DFT results

V2S5 [I4/mmm] by PET-OMat-S (machine-learned potential) -> V/N 30 Å³/atom
Au5Cu3Sn8 [P2/m], +2% [001] uniaxial strain by vdW-DF2 -> V/N 26 Å³/atom
Pb2TiSnO6 [Pmm2], +1.5% (001) biaxial strain by PBEsol -> V/N 13 Å³/atom
BaGeO2S [P4/mmm] by MACE-MPA-0 (machine-learned potential) -> V/N 17 Å³/atom
Ba2ScVN4 [P4mm], -1.2% (100) biaxial strain by PET-OMAD-S (machine-learned potential) -> V/N 16 Å³/atom
orthorhombic InS, Pnnm starting model by PBEsol -> V/N 23 Å³/atom; vs expt.: volume = 23.29 Å³/atom (diffraction)
WTiO4 [Cmmm] by PBE -> V/N 11 Å³/atom
tetradymite-type Sb2SeTe2 [R-3m] by PBE+D4 -> V/N 30 Å³/atom; vs expt.: volume = 30.32 Å³/atom (302 K, diffraction)
VTaC2 [I41/amd], -2% [100] uniaxial strain by PET-OMat-S (machine-learned potential) -> V/N 10 Å³/atom
KZnLaH6 [P3m1] by PBEsol -> V/N 11 Å³/atom
Sc2AlN3 [Immm] by PBEsol -> V/N 10 Å³/atom
InGa3O6 [R32] by PBEsol -> V/N 10 Å³/atom
AgGaOTe [R3m], at 2 GPa by PET-OMat-S (machine-learned potential) -> V/N 19 Å³/atom
MnS2 [Pa-3], -2.25% [111] uniaxial strain by PBEsol -> V/N 13 Å³/atom
TaNbSb2 [Imm2] by PW91 -> V/N 21 Å³/atom
SnPbS2 [P4/mmm] by PBE -> V/N 26 Å³/atom
WSbBi [Pmn21] by PET-OMAD-S (machine-learned potential) (remark: doubtful: it relaxed to a cell whose proportions differ from the given one's by over 8%) -> V/N 24 Å³/atom
WAsI [Pm], -4.5% (001) biaxial strain by rev-vdW-DF2 -> V/N 22 Å³/atom
GeSi2N4 [Pm], +1% uniaxial strain along [010] by GFN1-xTB (tight binding) -> V/N 12 Å³/atom
AlIn3SbAs3 [R3m] by PBE+D3 -> V/N 29 Å³/atom
SnGe3O8 [Pmmm], +3% (001) biaxial strain by PBE -> V/N 11 Å³/atom
FeCo2Sn3 [Cmmm], -0.5% uniaxial strain along [100] by PET-OMat-S (machine-learned potential) -> V/N 18 Å³/atom
CdZn3SeTe3 [P3m1], under an applied pressure of 1.5 GPa by MACE-MPA-0 (machine-learned potential) -> V/N 29 Å³/atom
CsRbW4N12 [F-43m] by PBEsol -> V/N 17 Å³/atom
GeSi3 [P21/m], under an applied pressure of 4.5 GPa by PBE -> V/N 20 Å³/atom
SiGe [P-3m1], +4.5% biaxial strain in the (0001) plane by PBE -> V/N 24 Å³/atom
Pb2ZrSnO6 [P4/mmm] by SevenNet-0 (machine-learned potential) -> V/N 14 Å³/atom
AgO4I [I-42m], +1% (001) biaxial strain by PBE+D3(BJ) -> V/N 16 Å³/atom; vs expt.: unstrained AgO4I (I41/a): volume = 14.51 Å³/atom (diffraction)
PdNi3Si4 [Pm], +0.75% biaxial strain in the (001) plane by PBEsol -> V/N 13 Å³/atom
In3Ga [Cmmm] by r2SCAN -> V/N 24 Å³/atom
GeSi3O8 [P3], +1% (10-10) biaxial strain by PBE -> V/N 17 Å³/atom
SrPbHfTiO6 [Pmmm] by PBEsol -> V/N 13 Å³/atom